First-principles data

| formula | symmetry | system | theory | result | observed |
|---|---|---|---|---|---|
| NaLiB2C2 | P-6m2 | - | DFT-r2SCAN | r2SCAN λ_ep at a hole doping of 0.1 h⁺/atom 1.05; logarithmic average frequency of the Eliashberg function α²F(ω) from r2SCAN with 0.1 doped holes per atom 57.8 meV; anisotropic T_c at a doping of 0.1 holes per atom (r2SCAN) 116.2 K; superconducting T_c at 0.1 holes/atom (r2SCAN) 52.5 K | - |
| orthorhombic PdSe₂ | - | - | DFT-r2SCAN | modulus of elasticity in shear 19 GPa; tensile modulus 49 GPa | - |
| trigonal Mg₃BN | P3̄m1, No. 164 | - | DFT-PBEsol | bulk elastic modulus 70 GPa | - |
| orthorhombic AlAsO₄ | Cmmm, No. 65 | temperature: 300 | DFT-HSE06 | HSE06 lattice thermal conductivity κ_lat in the c direction at 300 K from the phonon Boltzmann equation 70.04 W m-1 K-1 | - |
| tetragonal CuAlGeSiAs₄ | I4̄, No. 82 | - | DFT-HSE06 | calculated E_gap 1.3 eV | - |
| monoclinic Sr₂Mg₄InGa₂AlN₈ | P2/m, No. 10 | - | DFT-r2SCAN | bulk elastic modulus 126 GPa | - |
| monoclinic Mg₃Ga₃N₅ | P2/m, No. 10 | - | DFT-HSE06 | calculated minimum vertical gap between the valence and conduction bands 2.37 eV; calculated band gap in the presence of spin-orbit coupling 2.37 eV; calculated density 4.51 g/cc; energy above the convex hull of competing phases 38 meV/atom | - |
| ZnGa2Te2Se2 | C2 | - | DFT-HSE06 | calculated minimum vertical gap between the valence and conduction bands 1.88 eV | - |
| rock-salt CdTe | Fm-3m | element: Te | r2SCAN+rVV10, harmonic | lowest zone-center optical phonon frequency from r2SCAN (imaginary modes shown as negative) 78 cm^-1; highest zone-centre mode frequency from r²SCAN, neglecting LO–TO splitting 78 cm^-1; DFT (r2SCAN) frequency of the lowest-lying period-doubling lattice mode (imaginary taken as negative) -24 cm^-1; max. imag. phonon freq. (r2SCAN, listed as negative, 0 if none) -24 cm^-1; r²SCAN maximum phonon frequency ω_max 130 cm^-1 | CdTe (F-43m): highest zone-centre phonon = 141 cm⁻¹ (Raman scattering) |
| orthorhombic GeOsS | P2₁2₁2₁, No. 19 | carriers: electrons | DFT-HSE06 | m_e* (HSE06, lightest direction) 0.85 m0; HSE06 conduction-band effective mass in the heavy-mass direction 2.44 m0; assured conduction-band density of states effective mass at the HSE06 level 1.62 m0; HSE06 Fermi surface complexity factor for electrons 1.6; assured Fermi surface complexity factor for electrons from HSE06 1.6; minimum same-k energy spacing from the lowest conduction band to the next near the conduction band minimum in HSE06 0.02 eV | - |
| löllingite (FeAs₂) | - | (010)-oriented surface, nonmagnetic calculation | DFT-r2SCAN | ionization potential (IP) 5.2 eV | - |
| orthorhombic Sc₅Os₂In₄ | Pbam, No. 55 | - | r2SCAN+rVV10 | bulk elastic modulus 95 GPa | - |
| monoclinic KCdAlTe₃ | C2/c, No. 15 | - | DFT-r2SCAN | enthalpy of formation -0.8 eV atom⁻¹ | - |
| rhombohedral Sc₂TiB₄N | R3̄m, No. 166 | - | DFT-r2SCAN | magnetization M 0.0 Bohr magnetons per atom | - |
| monoclinic ScTeSe₄ | C2/m, No. 12 | - | the Boltzmann equation for a metal (r2SCAN, scaled by Ziman's formula, with PBEsol's spin-orbit correction) | ρ_ph(77 K) from Ziman's formula (r2SCAN, with any SOC correction) 22.15 micro-ohm cm | - |
| rhombohedral BeTi(BO₃)₂ | R3̄, No. 148 | - | DFT-r2SCAN | magnetization M 0.0 Bohr magnetons per atom | - |